Calculated properties

compound & symmetry & system & theory & remark & result & observed \\
\hline
Sr₂Ba₂Mg₂P₂BiSb & Cm & - & BLYP & doubtful: it includes the strain energy of another functional's geometry & ΔEf -1.07 eV/atom & - \\
ordered InAs₀.₄Sb₀.₆ & Imm2 & - & GGA-PBEsol & - & ΔEf -0.12 eV/atom & - \\
SrSnF6 & R-3m & - & HSE & - & theoretical Eg (direct) 7.135 eV & - \\
PtZn₇Cd & Fmm2 & - & HSEsol & - & cell volume per atom 14.7 Å³ per atom & - \\
NbMo₃S₇Se & Cm & - & rVV10 & - & density of states within about 0.4 eV of the Fermi energy 0.324 states/eV per atom & - \\
Cu₂PbS₂Te & Imm2 & - & GGA-PBEsol & - & ΔEf -0.17 eV/atom & - \\
B19 TiAu & - & - & EAM (force field) & - & cell volume per atom 17.9 Å³ per atom & TiAu (Pm-3m): volume = 17.23 Å³/atom (diffraction) \\
CuC2N3 & Cmcm & +2% uniaxial strain along [001] & HSE06+D3 & - & theoretical band-gap energy 3.80 eV & - \\
ordered Ba₀.₈Ca₀.₂O & I4/m & - & HSE & - & theoretical Eg (direct) 3.548 eV & - \\
InSiTe3 & P-31m & +3% shear strain between [11-20] and [1-100] & rev-vdW-DF2 & - & onset of the high-absorption region (α ≥ 10/μm) 1.172 eV; reflectance (589 nm) 41.77 %; real refractive index (589 nm) 3.750; imaginary refractive index (589 nm) 1.788; real refractive index (193 nm) 0.956; imaginary refractive index (193 nm) 2.308 & - \\
YInCu₂Te₄ & P2/m & - & evGW@r2SCAN & - & onset of the high-absorption region (α ≥ 10/μm) 1.591 eV; reflectance (589 nm) 37.74 %; real refractive index (589 nm) 3.769; imaginary refractive index (589 nm) 1.213; real refractive index (193 nm) 1.524; imaginary refractive index (193 nm) 2.163 & - \\
BiSeCl & P2₁/m & - & HSE06+D3 & - & Cl-site bond length averaged over the 3 nearest neighbours 2.946 Å & - \\